Crystal; Symmetry; Case; Method; Remark; Result; experimental value
CsCl-type cesium iodide; -; -; PBEsol; -; "shear modulus (Hill average) 7.95 GPa; Young's modulus (Hill average) 19.78 GPa; elastic constant C11 25.02 GPa; elastic constant C12 6.82 GPa; elastic constant C44 7.27 GPa"; shear modulus 7.37 GPa (CsCl type, 286 K, Hill average from single-crystal constants, ultrasonic pulse), Young's modulus 18 GPa (cubic, 293 K, polycrystal average from single-crystal data), C11 24.46 GPa (CsCl type, single crystal, 298 K, adiabatic), C12 6.61 GPa (CsCl type, single crystal, 298 K, adiabatic), C44 6.3 GPa (293 K)
Cs2CrOF4; Cmcm; -; PBE+U; -; volume 21.7 Å³ per atom; -
alpha-ytterbium dihydride; -; +2% strain along the [100] axis, no transverse cell relaxation; PBEsol; 4f levels left out; energy relative to the unstrained cell 0.959 meV/atom; -
K2IBr; P4/mmm; -; LDA; -; mean electron effective mass 0.34 electron masses; -
monoclinic Ti₃CrN₄; C2/m, No. 12; -; r2SCAN; -; "density of states within about 0.2 eV of the Fermi level 0.434 states/eV per atom; spin polarisation near the Fermi level 0.27 %; largest spin moment on one atom 1.982 μB"; -
Na2AgAsI6; Fm-3m; at 2 GPa; PBE; -; volume 36.5 Å³ per atom; -
orthorhombic ordered Si₀.₅Sn₀.₅; Pmma, No. 51; -; PET-MAD-S 1.6 (machine-learned potential); -; volume 27.0 Å³ per atom; -
monoclinic HfTi₂Nb₃C₅N; Cm, No. 8; strained +6.75% in shear between [001] and [010]; PBEsol; -; "mean distance to the nearest neighbour 2.123 Å; shortest distance from N to its first shell of neighbours 2.102 Å; longest distance from N to its first shell of neighbours 2.417 Å"; -
wurtzite ZnS; P63mc; -1.5% uniaxial strain along [1-100]; LDA; -; "hole mass (harmonic mean over directions) 0.468 m_e; energy relative to the unstrained cell 1.159 meV/atom; uniaxial stress, positive in tension -1.306 GPa"; unstrained ZnS (P63mc): hole mass 0.49 m_e (in the basal plane, top)
chromium oxybromide; -; nanosheet, under an in-plane biaxial strain of +1.5%; optB86b-vdW; -; electron affinity 4.87 eV; -
monoclinic ordered CsGeCl₁.₅Br₁.₅; Cm, No. 8; strained +2.25% in shear between [001] and [010]; LDA; doubtful: the gap is so narrow that the bands may be inverted; hole mass (harmonic mean over directions) 0.029 m_e; -
monoclinic In₂GaAlS₅O; Cm, No. 8; -; PBEsol; -; mean electron effective mass 0.18 electron masses; -
trigonal Fe₃Co₂Pd; P-3m1, No. 164; -; MACE-MPA-0 (machine-learned potential); without LO-TO splitting; highest zone-center phonon frequency 254 cm⁻¹; -
orthorhombic TaNb₅As₂P₄; Imm2, No. 44; uniaxial strain ε = -0.5% along [001]; PBEsol; -; volume 16.0 Å³ per atom; -
SrFe2HfO6; R3; +1% biaxial strain in the (0001) plane; r2SCAN; -; theoretical band gap 1.83 eV; -
A15 Zr₃Au; Pm-3n, No. 223; -; PBEsol; -; density of states within about 0.2 eV of the Fermi level 1.019 states/eV per atom; -
monoclinic ordered BaSi₀.₅Ge₀.₅F₆; C2/m, No. 12; -; PBEsol; -; "density 4.656 g/cm³; mean distance to the nearest neighbour 1.892 Å; lattice constant a 6.293 Å; lattice constant b 7.284 Å; lattice constant c 9.631 Å; β of the conventional cell 102.9 °"; -
trigonal VPtS₂Se₂; P-3m1, No. 164; -; WC; -; "density of states within about 0.2 eV of the Fermi level 0.488 states/eV per atom; spin polarisation near the Fermi level 74.76 %; largest spin moment on one atom 1.476 μB"; -
Pb3O2S; P-3m1; -; PBEsol; -; volume 19.7 Å³ per atom; -
orthorhombic Pb₃SnF₁₀; Pmmm, No. 47; -; PET-MAD-S 1.6 (machine-learned potential); without LO-TO splitting; highest zone-center phonon frequency 491 cm⁻¹; -
orthorhombic barium titanate; Amm2, No. 38; under biaxial strain of -1% in the (010) plane; PET-OMAD-S+D3(BJ) (machine-learned potential); -; "energy relative to the unstrained cell 2.701 meV/atom; mean in-plane stress, positive in tension -3.617 GPa"; -
tetragonal CoNiSi₄; P4/mmm, No. 123; under biaxial strain of -1% in the (001) plane; PBEsol; -; volume 12.6 Å³ per atom; -
orthorhombic RuCoNi₃Al₅; Amm2, No. 38; uniaxial strain ε = +3% along [010]; PET-OMat-S (machine-learned potential); -; volume 12.5 Å³ per atom; -
Sr3CaSe4; Cmmm; -; PBEsol; doubtful: it includes the strain energy of another functional's geometry; formation energy -2.05 eV per atom; -
NbWO4; Cmmm; -2.4% biaxial strain in the (100) plane, other dimensions held; PET-MAD-S 1.6 (machine-learned potential); -; "energy relative to the unstrained cell 27.91 meV/atom; mean in-plane stress, positive in tension -17.91 GPa"; -
rhombohedral Mo₆NiS₈; R-3, No. 148; external pressure of 8 GPa; LDA; -; net magnetic moment 0.00 μB per atom; -
rhombohedral NiMn₂SnO₆; R3, No. 146; -; PBE; not the ground state; theoretical band gap 0.00 eV; -
diamond cubic silicon; -; -; LDA; -; "Poisson's ratio (Hill average) 0.223; Vickers hardness (empirical estimate) 9.939 GPa; longitudinal speed of sound in a polycrystal 8.798 km/s; transverse speed of sound in a polycrystal 5.256 km/s; elastic Debye temperature 642.6 K"; Poisson's ratio 0.22 (polycrystal, polysilicon), Knoop hardness 1150 kgf/mm² (cubic, 298 K), longitudinal speed of sound 8.95 km/s (298 K, isotropic average from elastic moduli), transverse speed of sound 5.84 km/s (approximate, anisotropic), Debye temperature 640 K (diamond, 300 K)
orthorhombic ordered W₀.₅Mo₀.₅O₃; Pmm2, No. 25; strained +3.38% in shear between [010] and [100]; HSE06@PBE; -; theoretical smallest direct gap 2.213 eV; -
orthorhombic Mg₂ZnO₃; Immm, No. 71; under biaxial strain of -0.8% in the (010) plane; PBEsol; -; volume 9.4 Å³ per atom; -
Cu3Au-type Pt₃Pb; -; using the Pt₃Sn cell parameters; PBE; -; "density of states at the Fermi level 0.301 states/eV per atom; mean Fermi velocity 2.862 10⁵ m/s"; -
rhombohedral AuLaTe₂; R-3m, No. 166; -; HSE06@PBE; -; theoretical band gap 1.37 eV; -